How well do first-principles methods describe C12H12F4O8Zn (P-1)?

### Volume
| source | value | notes |
|---|---|---|
| r2SCAN+rVV10 | 9.53 Å³/atom | calculated |
| measured | 10.09 Å³/atom | 296 K, diffraction |